DFT results

According to r2SCAN meta-GGA, chalcopyrite copper gallium disulfide [I-42d] (+1.5% biaxial strain in the (001) plane, other dimensions held) has a total energy per atom referenced to zero strain of 4.709 meV atom⁻¹ and an average in-plane stress (tensile positive) of 2.601 GPa.

At the PBEsol+D3(BJ) level, AlBP2 [P-4m2] (-1.5% uniaxial strain along [110]) shows a total energy per atom referenced to zero strain of 1.327 meV atom⁻¹ and an applied uniaxial stress (σ > 0 for tension) of -1.782 GPa.

At the SCAN level, Ba2ScAsS3O3 [Fmm2] (remark: doubtful: it includes the strain energy of another functional's geometry) shows an E_mix (ref. Ba2ScAsO6 and Ba2ScAsS6, both Fm-3m) of 164.3 meV atom⁻¹.

At the HSE12s level, Na2BiInS4 [P2/m] shows a theoretical minimum vertical band gap of 2.671 eV and a directionally averaged hole effective mass (harmonic mean) of 0.808 m_0.

At the optB86b-vdW level, MgAgInSe3 [Cm] (remark: doubtful: it includes the strain energy of another functional's geometry) shows a ΔHf of -0.64 eV atom⁻¹.

At the HSE12s level, SrZrSeO6 [P312] shows a theoretical energy gap of 4.16 eV.

According to r2SCAN meta-GGA, ordered Nb0.5Ta0.5 [Cmmm] (on the lattice of NbMo) has a λep of 1.112 and an electronic MFP λe (T = 300 K) of 3.365 nm. Experimentally, unstrained TaNb (alloy, Im-3m) has an electron–phonon coupling constant of 0.708 (by McMillan's formula).

At the DFT-LDA level, Cu2ZnZrSe4 [I-42m] shows a mean atomic volume of 22.0 Å3/atom.